Q: What does LDA (VWN) give for CuIn4GaS8 (F-43m) (ε_biax = +2% in the (111) plane)?
A: The calculated band gap is 0.00 eV.

Q: What does DFT-PBE give for MoWSe6 (P4mm) (remark: without LO-TO splitting)?
A: The highest zone-center phonon frequency is 354 cm-1.

Task: estimate the DFT-r2SCAN result for ZrGeO4 (P4/mmm).
Answer: volume 10.1 Å³/atom
As measured, ZrGeO4 (I41/a) has a volume of 10.41 Å³/atom (diffraction).

Q: What does DFT-r2SCAN give for LaTaO4 (P-4m2)?
A: The hole mass (harmonic mean over directions) is 4.707 m_e.

Task: estimate the optB88-vdW result for BiVAs2Br2 (Pmm2).
Answer: formation energy -0.44 eV/atom

Task: estimate the PET-MAD-S 1.6 (machine-learned potential) result for Li2MgCd (P6_3/mmc) (remark: without LO-TO splitting).
Answer: highest zone-center phonon frequency 375 cm-1

Task: estimate the DFT-PBEsol result for MgAu2SnS4 (I-4).
Answer: formation energy -0.41 eV/atom

Q: What does DFT-PBEsol give for Ti2Au3In3 (Amm2) (fixed Hf2Au3In3 cell)?
A: The calculated band gap is 0.00 eV.

Task: estimate the DFT-PBEsol result for Rb6Cl5Br (Cmmm).
Answer: density 3.547 g/cm³, mean distance to the nearest neighbour 3.373 Å, lattice constant a 7.833 Å, lattice constant b 23.50 Å, lattice constant c 3.916 Å and mean distance from the Rb site to its first shell of neighbours 3.570 Å

Q: What does DFT-r2SCAN give for KFe2As2 (I4/mmm) (-1% uniaxial strain parallel to [100])?
A: The density of states within about 0.2 eV of the Fermi level is 0.579 states/eV per atom, the spin polarisation near the Fermi level is -17.56 % and the largest spin moment on one atom is 1.424 μB.

Task: estimate the PBE+U result for La4FeZnO8 (P1).
Answer: net magnetic moment 0.29 μB/atom

Q: What does DFT-PBE give for K2FeCoSe4 (C2) (ε_biax = +1.2% in the (001) plane)?
A: The volume is 28.0 Å³/atom.

Task: estimate the DFT-PBE result for ZrTaTi6Si8 (Pmm2) (at 8 GPa).
Answer: density of states within about 0.4 eV of the Fermi level 0.559 states/eV per atom

Task: estimate the DFT-PBE result for Ba2La2MnO6 (I4/mmm) (remark: doubtful).
Answer: spin polarisation near the Fermi level -30.26 %

Task: estimate the PBE+U result for Li3MnF7 (R3m).
Answer: lattice constant a 6.107 Å and lattice constant c 13.42 Å

Q: What does DFT-PBEsol give for SnSiO4 (P2)?
A: The hole mass (harmonic mean over directions) is 5.372 m_e.

Task: estimate the DFT-PBE result for corundum-type Rh2O3.
Answer: hole mass (harmonic mean over directions) 2.233 m_e

Task: estimate the PBE+D3(BJ) result for Cd2AsI (R3m).
Answer: lowest optical phonon at the zone centre (negative if imaginary) 28.70 cm⁻¹

Q: What does DFT-PBEsol give for lithium niobite (LiNbO2) (+1% (11-20) biaxial strain, out-of-plane dimension fixed) (remark: without LO-TO splitting)?
A: The highest zone-center phonon frequency is 694 cm-1.

Q: What does DFT-r2SCAN give for IrAgCuIn (Pmmm) (ε_biax = -2.25% in the (001) plane)?
A: The longest distance from Ir to its first shell of neighbours is 2.874 Å and the strain normal to the (001) plane is 2.549 %.

Q: What does DFT-HSE06 give for Mg3ZnS2Se2 (P3m1) (on the lattice of Cd3ZnS2Se2)?
A: The calculated band gap is 2.93 eV.

Q: What does PET-MAD-S 1.6 (machine-learned potential) give for Ru2NiAl3 (Pmmm) (+0.75% uniaxial strain along [100])?
A: The volume is 12.8 Å³/atom.

Q: What does r2SCAN+D3(BJ) give for ZrSn2S6 (C2/m) (-2.25% biaxial strain in the (001) plane, other dimensions held)?
A: The mean distance to the nearest neighbour is 2.538 Å, the shortest distance from S to its first shell of neighbours is 2.534 Å and the longest distance from S to its first shell of neighbours is 2.583 Å.

Q: What does DFT-PBEsol give for α-Fe?
A: The elastic Debye temperature is 511.1 K.
Measurements on it find a Debye temperature of 453 K (calorimetric, fit to whole heat capacity curve).

Q: What does HSE06@PBE give for Rb2GeS3 (C2/m) (+4.5% (001) biaxial strain, out-of-plane dimension fixed)?
A: The calculated smallest direct gap is 3.442 eV.

Task: estimate the vdW-DF-C09 result for CdZnS2 (P3m1) (ε_biax = +3% in the (10-10) plane).
Answer: volume 22.9 Å³/atom

Q: What does GFN1-xTB (tight binding) give for WMoS2Se2 (P-6m2) (remark: doubtful: it relaxed to a cell whose proportions differ from the given one's by over 8%)?
A: The volume is 18.2 Å³/atom.

Task: estimate the PET-OMat-S (machine-learned potential) result for NiCu4 (R-3m) (+2.4% [0001] uniaxial strain, lateral dimensions fixed).
Answer: energy relative to the unstrained cell 5.296 meV/atom and uniaxial stress, positive in tension 5.944 GPa

Task: estimate the DFT-r2SCAN result for LaBi3O8 (Cm) (+4.5% biaxial strain in the (100) plane, other dimensions held) (remark: doubtful).
Answer: hole mass (harmonic mean over directions) 2.737 m_e and energy relative to the unstrained cell 36.60 meV/atom

Task: estimate the DFT-PBEsol result for Cs2AgSbCl6 double perovskite (Fm-3m) (+2% (110) biaxial strain, out-of-plane dimension fixed).
Answer: mean distance to the nearest neighbour 2.876 Å, shortest distance from Cs to its first shell of neighbours 3.736 Å and longest distance from Cs to its first shell of neighbours 3.811 Å

Q: What does PBE0@PBE give for MgH2MoO5 (P-1) (+2% uniaxial strain along [001], other dimensions held)?
A: The calculated band gap is 6.57 eV.

Task: estimate the DFT-r2SCAN result for InGa3As4 (Amm2) (ε_biax = +4.5% in the (001) plane).
Answer: lattice constant a 4.271 Å, lattice constant b 8.545 Å, lattice constant c 11.08 Å, density 5.121 g/cm³, mean distance to the nearest neighbour 2.516 Å and shortest distance from As to its first shell of neighbours 2.485 Å